Calculated properties

OsGa15Bi8P8 (No. 5) by r2SCAN+rVV10 -> magnetic moment 0.00 Bohr magnetons per atom
Ba2Pt2In (No. 15) by r²SCAN -> magnetic moment 0.00 Bohr magnetons per atom
NiCd15Sn16As24P8 (No. 1) by r2SCAN+rVV10 -> magnetic moment 0.00 Bohr magnetons per atom
ZnAlPSe (No. 31) by r2SCAN+rVV10 -> magnetic moment 0.00 Bohr magnetons per atom
MgZnTeSe (No. 156) by r2SCAN+rVV10 -> magnetic moment 0.00 Bohr magnetons per atom
TiNbSbO6 (No. 2) by HSE06 -> magnetic moment 0.00 Bohr magnetons per atom
Cu8Ga7ZrO16 (No. 1) by r²SCAN -> magnetic moment 0.00 Bohr magnetons per atom
XA-type Fe2CoSi by r²SCAN -> magnetic moment 1.31 Bohr magnetons per atom [measured: saturation moment per atom = 1.22 μB (polycrystal, 5 K, SQUID magnetometry at 5 T)]
AgGaTeSe (No. 24) by r²SCAN -> magnetic moment 0.00 Bohr magnetons per atom
Cu5Sn2S7 (C2) by r²SCAN -> magnetic moment 0.00 Bohr magnetons per atom
Zr2Tc3Si4 (No. 14) by r²SCAN -> magnetic moment 0.00 Bohr magnetons per atom
In3Te2Se2 (C2/m) by r2SCAN+rVV10 -> magnetic moment 0.00 Bohr magnetons per atom